First-principles data

compound & space group & case & experiment & method & atomic volume [Å³/atom] \\
\hline
cinnabar (HgS) & P3221 & -1.5% biaxial strain in the (11-20) plane & unstrained HgS (P3221): volume 23.55 Å³/atom (diffraction) & rev-vdW-DF2 & 24.1 \\